{"formula": "SnSSe", "case": "sheet", "xc": "HSEsol", "calculated band-gap energy [eV]": 1.60}
{"formula": "ordered MgBr1.5I0.5", "sg": "#156", "xc": "PBE+D3(BJ)", "c13 [GPa]": 6.89, "c33 [GPa]": 22.98, "c44 [GPa]": 5.97}
{"formula": "cubic CsPbF3", "sg": "Pm-3m", "xc": "vdW-DF-cx", "average volume per atom [Å^3/atom]": 22.8, "measured": "volume = 22.12 Å³/atom (diffraction)"}
{"formula": "NbWTaP3", "sg": "#8", "xc": "PBEsol", "density of states within about 0.2 eV of the Fermi energy [states/eV per atom]": 0.356}
{"formula": "CrV4N5", "sg": "#87", "xc": "r2SCAN", "heat of formation [eV/atom]": -1.10}
{"formula": "ordered In0.5Ga0.5Sb", "sg": "#156", "xc": "SevenNet-l3i5 (machine-learned potential)", "heat of formation [eV/atom]": -0.11}
{"formula": "AgGaSeTe", "sg": "Cm", "case": "on the lattice of InGaSeTe", "xc": "rev-vdW-DF2", "calculated band-gap energy [eV]": 0.00}
{"formula": "Mo4IrPt2Ag", "sg": "Pmm2", "case": "-0.75% biaxial strain in the (001) plane", "xc": "MACE-MPA-0 (machine-learned potential)", "average volume per atom [Å^3/atom]": 15.3}
{"formula": "gold(I) iodide", "sg": "#138", "case": "+4.5% (001) biaxial strain", "xc": "GW (G0W0@PBE)", "calculated minimum direct band gap [eV]": 2.949}
{"formula": "Mo3LiO4", "sg": "#65", "case": "under 20 GPa", "xc": "r2SCAN", "average volume per atom [Å^3/atom]": 8.9}
{"formula": "GaAlAsSb", "sg": "P3m1", "case": "+1% biaxial strain in the (0001) plane", "xc": "HSE06", "calculated minimum direct band gap [eV]": 0.989}
{"formula": "ordered WS1.25Se0.75", "sg": "#8", "case": "Cm ordering, 45% unlike pairs", "xc": "HSE06@PBE", "calculated minimum direct band gap [eV]": 1.822}